Q: What does DFT-PBEsol give for monoclinic Ba4Tl3InSb4 [Cm]?
A: The mean atomic volume is 36.9 Å³ per atom.

Task: estimate the PET-MAD-S 1.6 (machine-learned potential) result for orthorhombic AlBNP [Pmm2] (remark: doubtful: it relaxed to a cell whose proportions differ from the given one's by over 8%; without LO-TO splitting).
Answer: ω_max(Γ) 817 cm-1

Task: estimate the DFT (r2SCAN) result for trigonal Ga3PSb2 [P3m1] (at 0.5 GPa).
Answer: mean atomic volume 25.7 Å³ per atom

Task: estimate the PET-OMat-S+D3(BJ) (machine-learned potential) result for BaCaAs2 [P-6m2].
Answer: lowest ω_opt(Γ) (< 0 if imaginary) 84.03 cm-1

Task: estimate the PET-OMAD-S (machine-learned potential) result for Ta2Ti2CN [P3m1].
Answer: formation energy from the elements -0.97 eV atom⁻¹

Task: estimate the DFT (r2SCAN) result for Tl2PdCl3Br [Amm2] (+1.6% uniaxial strain along [001]).
Answer: ΔE vs. the undeformed cell 0.403 meV per atom and uniaxial stress σ (positive in tension) 0.255 GPa

Task: estimate the DFT (r2SCAN) result for tetragonal MnTe (manganese monotelluride) [I-4m2].
Answer: mean atomic volume 31.4 Å³ per atom
As measured, MnTe (P63/mmc) has a volume of 26.62 Å³/atom (diffraction).

Task: estimate the DFT-PBEsol result for trigonal AgC2N3 [P3121] (+2% uniaxial strain along [1-100]).
Answer: computed Eg 2.96 eV

Task: estimate the HSE12 result for SrPdP [I41md].
Answer: B0 82 GPa

Q: What does PBEsol+DMFT give for monoclinic Mg2NiN2 [C2/m] (+3% biaxial strain in the (001) plane, other dimensions held)?
A: The computed Eg is 0.00 eV.

Task: estimate the WC result for triclinic Li2HgBr2I2 [P1] (remark: doubtful: it includes the strain energy of another functional's geometry).
Answer: formation energy from the elements -1.09 eV atom⁻¹

Task: estimate the DFT (r2SCAN) result for cubic Mo3Zn [Pm-3n].
Answer: electrical resistivity at 300 K 79.1 μΩ cm

Task: estimate the DFT (LDA) result for Y2C electride [R-3m].
Answer: average DOS within approximately ±0.2 eV of the Fermi level 0.927 states/eV per atom and Fermi-surface average of vF 2.375 10⁵ m/s

Task: estimate the sX-LDA result for rhombohedral Pb4SSeTe2 [R3m] (at 3 GPa).
Answer: computed Eg 0.54 eV

Q: What does DFT (r2SCAN) give for tetragonal FeTaO4 (iron orthotantalate) [I-4m2] (-1.2% biaxial strain in the (001) plane)?
A: The total magnetic moment per atom is 0.00 Bohr magnetons per atom.

Task: estimate the DFT (LDA) result for SnGe3C2 [P3m1] (at 7.5 GPa) (remark: without LO-TO splitting).
Answer: ω_max(Γ) 690 cm-1

Q: What does SevenNet-l3i5 (machine-learned potential) give for rhombohedral In3Sn2GeSb3 [R3]?
A: The polycrystalline shear wave velocity is 1.311 km/s and the Debye temperature ΘD from the average sound velocity is 141.5 K.

Q: What does MACE-MPA-0 (machine-learned potential) give for trigonal Mg6Rh2Pd [P-3m1]?
A: The modulus of rigidity (Hill average) is 32.07 GPa, the aggregate Young's modulus Y (VRH) is 83.96 GPa, the c11 is 132.3 GPa, the c12 is 57.54 GPa, the c13 is 36.17 GPa and the c33 is 136.1 GPa.

Q: What does TASK give for rhombohedral CsLaTe2 [R3m] (+2.4% uniaxial strain along [11-20])?
A: The computed minimum direct band gap is 3.410 eV.

Task: estimate the rVV10 result for trigonal TiZrSSe3 [P3m1].
Answer: lowest ω_opt(Γ) (< 0 if imaginary) 27.64 cm-1

Task: estimate the DFT (r2SCAN) result for tetragonal TaMoVCrC2 [P4mm] (-1% uniaxial strain along [110]).
Answer: lowest ω_opt(Γ) (< 0 if imaginary) 143.8 cm-1

Task: estimate the DFT (LDA) result for tetragonal Al2GeS [I-42d].
Answer: Debye temperature ΘD from the average sound velocity 407.3 K

Task: estimate the DFT (r2SCAN) result for tetragonal Ta7NbPt4 [I4mm].
Answer: mean atomic volume 17.2 Å³ per atom

Q: What does HSE12+SOC give for tetragonal Ba2IrO4 [I4/mmm] (+1% biaxial strain in the (110) plane)?
A: The mean atomic volume is 15.4 Å³ per atom.